Formula; Symmetry; Functional; Remark; Result; lab value
cryolite (Na3AlF6); -; r2SCAN; -; volume per atom 11.5 Å³ per atom; volume 11.79 Å³/atom (295 K, diffraction)
Th2H(NH2)N2(1 1 -2) surface; Cm, #8; r2SCAN+rVV10; perhaps lowered by a distortion; specific surface energy 0.55 J m⁻²; -
NaTeF5; Cm, #8; GW (G₀W₀@r2SCAN); -; computed bandgap 9.09 eV; -
defect chalcopyrite CdGa2S4; I-4; r2SCAN; -; magnetization M 0.00 μB per atom; -
CaPtBe; I41md, #109; r2SCAN+rVV10; -; formation enthalpy -0.68 eV per atom; -
0.66 µm of Al3InP4, doped to 1e15 cm⁻³; -; VASP (mBJ); an upper limit; log10 of the tunneling current density at breakdown -20 A/cm²; -
Ag2BrCl; P4/mmm; r2SCAN+rVV10; -; computed smallest direct gap 3.44 eV; -
RbAu5; P6/mmm; r2SCAN; -; volume per atom 22.0 Å³ per atom; volume 21.30 Å³/atom (diffraction)